DFT results

Ba4Ga4SnSe12 (space group P-421c); HSE06 hybrid DFT; formation energy -1.3 eV per atom
antifluorite dirubidium oxide; BEEF-vdW, with its ensemble's spread; formation energy -1.0 eV per atom [experiment: formation enthalpy -82.9 kcal/mol (298 K)]
Tl₄CdI₆ (space group P4/mnc); HSE06, corrected for spin-orbit coupling; formation energy -0.7 eV per atom
TlSe-type thallium indium telluride; r2SCAN+D3; formation energy -0.5 eV per atom
Hf₃Ge₂ (space group P4/mbm); BEEF-vdW; formation energy -0.7 eV per atom
Ni2TiAl (space group Fm-3m); r2SCAN-L; formation energy -0.6 eV per atom
LuNiC₂ (space group Amm2); revPBE; formation energy -0.3 eV per atom
LaPt (space group Cmcm); revTPSS; formation energy -1.0 eV per atom [experiment: formation enthalpy -199 kJ/mol (298 K, high temperature calorimetry)]
bixbyite-type thulium sesquisulfide; PBE+D3; formation energy -2.2 eV per atom
russellite BWO; r2SCANh; formation energy -1.8 eV per atom [experiment: formation enthalpy -1441 kJ/mol, or -1.659 eV/atom (oxide-melt solution calorimetry)]
K₂Au₂SnS₄ (space group P1̄); r2SCANh; formation energy -0.8 eV per atom
rutile SnO2 (space group P42/mnm); PBE+D3; formation energy -1.7 eV per atom [experiment: formation enthalpy -577.63 kJ/mol (tetragonal, 298 K)]
manganese distannide (space group I4/mcm); PET-OMATPES (a learned potential that was trained on r2SCAN), at its own relaxed structure and not DFT's; formation energy 0.0 eV per atom [experiment: formation enthalpy -27.4 kJ/mol (tetragonal, 298 K)]
Lu2O3 (space group Ia-3); optB86b-vdW; formation energy -3.7 eV per atom [experiment: formation enthalpy -1878.2 kJ/mol (cubic, 298 K)]
phase II caesium nitrate; MACE-MPA-0 (a learned potential that was trained on PBE), at its own relaxed structure and not DFT's; formation energy -0.9 eV per atom [experiment: formation enthalpy -121.14 kcal/mol (298 K)]
monoclinic nickel diphosphide; DFT (PBE); formation energy -0.4 eV per atom [experiment: formation enthalpy -40 kcal/mol (298 K)]
nickel sulphate (space group Cmcm), on the r2SCAN+U structure; RPA (remark: from ferromagnetic fcc Ni and O₂ molecules); formation energy -1.4 eV per atom [experiment: formation enthalpy -216 kcal/mol (298 K)]
cubic perovskite thallium manganese trichloride (space group Pm3̄m); optB86b-vdW; formation energy -1.2 eV per atom
orthorhombic lanthanum scandium oxide; HSEsol; formation energy -3.8 eV per atom
CaSnO3 (space group Pnma); RPBE; formation energy -2.0 eV per atom
CuAl2-type iron digermanide; RPBE; formation energy 0.0 eV per atom
Na₂Ti₂Sb₂O (space group I4/mmm); RPBE; formation energy -1.0 eV per atom
α-Li2IrO3 (space group C2/m); HSE06 hybrid DFT; formation energy -1.4 eV per atom
Heusler Ni₂HfGa; vdW-DF3-opt2; formation energy -0.6 eV per atom